Computed values

## B27 TiSi, +1.2% (001) biaxial strain
GGA-PBE results
remark: doubtful
density of electronic states g(E) within roughly 0.2 eV on either side of the Fermi level: 0.309 states/eV per atom

## ordered Ga$_{1.5}$Al$_{0.5}$O$_{3}$ (#146)
GGA-PBEsol results
calculated minimum direct band gap: 3.504 eV
measured: Ga1.5Al0.5O3 (alloy, monoclinic beta, C2/m): band gap = 5.15 eV (film, XPS energy loss onset)

## L21 TiNi$_{2}$Ga, with the lattice vectors of TiNi$_{2}$Al
vdW-DF-C09 results
density of electronic states g(E) within roughly 0.2 eV on either side of the Fermi level: 0.836 states/eV per atom
mean carrier speed at the Fermi energy: 2.886 10⁵ m/s
maximum spin magnetic moment on a single atom: 0.000 Bohr magnetons

## AsTaO$_{4}$ (#65)
MACE-MPA-0+D3(BJ) (machine-learned potential) results
cell volume per atom: 12 Å³ per atom

## calcium ruthenium oxide (Ca$_{2}$RuO$_{4}$) (#64)
GGA-PBEsol results
formation energy: -2.2 eV per atom

## ordered Zr$_{0.75}$Hf$_{0.25}$O$_{2}$ (#38)
LDA results
cell volume per atom: 11 Å³ per atom

## antifluorite Li$_{2}$Te (#225), pressurized to 1.5 GPa
GW (G0W0@PBE) results
calculated band gap: 3.7 eV

## Ti$_{3}$V$_{2}$CN$_{4}$ (#160)
r²SCAN results
calculated band gap: 0.0 eV

## RuPd2Ni3Si3 (Amm2), +3% biaxial strain in the (001) plane
GGA-PBE results
density of electronic states g(E) within roughly 0.2 eV on either side of the Fermi level: 0.508 states/eV per atom

## ordered In$_{0.25}$Ga$_{0.25}$Al$_{0.5}$Sb (#115), +1% axial strain in the [110] direction
GGA-PBE results
remark: doubtful: the gap is so narrow that the bands may be inverted
orientationally averaged effective hole mass (harmonic average): 0.049 m_0

## α-Si$_{3}$N$_{4}$, -0.5% axial strain in the [11$\bar{2}$0] direction
GGA-PBEsol results
length of lattice vector a: 7.773 Å
c-axis lattice parameter: 5.641 Å
mass density: 3.168 g/cc
⟨d$_{NN}$⟩: 1.731 Å
shortest N–neighbor distance in the first coordination shell: 1.725 Å
maximum first-shell N–neighbour separation r$_{max}$: 1.753 Å
measured: unstrained Si3N4 (trigonal, P31c): a = 7.766, c = 5.615 Å; unstrained Si3N4 (α, P31c): density = 3.2 g/cm³ (300 K)

## ordered K$_{1.5}$Na$_{0.5}$TeO$_{3}$ (#147)
r²SCAN+D4 results
orientationally averaged effective hole mass (harmonic average): 2.041 m_0

## baddeleyite (ZrO$_{2}$)
rigid-ion Morse (force field) results
cell volume per atom: 12 Å³ per atom
measured: volume = 11.72 Å³/atom (diffraction)

## Sc$_{2}$Se$_{2}$Te, ultrathin sheet
GGA-PBE results
remark: doubtful
valence band maximum below the vacuum level: 5.5 eV

## tin tungsten oxide (SnWO$_{5}$) (#26), +1% (100) biaxial strain
HSE results
calculated minimum direct band gap: 4.270 eV

## ordered Sn$_{0.25}$Ge$_{0.5}$Si$_{0.25}$O$_{2}$ (#10), biaxially strained by +1% in the (001) plane, cell otherwise fixed
GGA-PBEsol results
ε$_{s}$: 14

## 2H-WSe$_{2}$, strained +3% in shear between [1$\bar{1}$00] and [0001]
B3PW91 results
calculated band gap: 1.8 eV
measured: unstrained WSe2 (layer-type, P63/mmc): band gap = 1.2 eV

## vanadium tungsten selenide (VWSe$_{4}$) (#187)
rSCAN results
density of electronic states g(E) within roughly 0.2 eV on either side of the Fermi level: 0.098 states/eV per atom
spin polarization near the Fermi level: -46.10 %
maximum spin magnetic moment on a single atom: 1.034 Bohr magnetons

## tetragonal LiBO$_{2}$, -1.5% axial strain in the [001] direction
GGA-PBEsol results
remark: doubtful: the pseudopotential, basis or grid may have caused an error
lowest optical phonon frequency at Γ (imaginary shown as negative): 287.6 cm⁻¹

## Hf2NbTi3C6 (C2/m), -3.6% biaxial strain in the (001) plane
r²SCAN results
cell volume per atom: 11 Å³ per atom

## Li$_{4}$OS (#215)
GGA-PBEsol results
cell volume per atom: 17 Å³ per atom

## gallium selenide (GaSe), ultrathin sheet, uniaxially strained by +1.5% along a shortest lattice vector, transverse dimensions unchanged
LDA results
effective mass of electrons: 0.14 m_0

## tungsten molybdenum vanadium telluride (WMo$_{2}$VTe$_{8}$) (#6)
r²SCAN+rVV10 results
cell volume per atom: 25 Å³ per atom

## VZrS2Se2 (P-3m1)
GGA-PBE results
density of electronic states g(E) within roughly 0.2 eV on either side of the Fermi level: 0.422 states/eV per atom
spin polarization near the Fermi level: 64.59 %
maximum spin magnetic moment on a single atom: 1.313 Bohr magnetons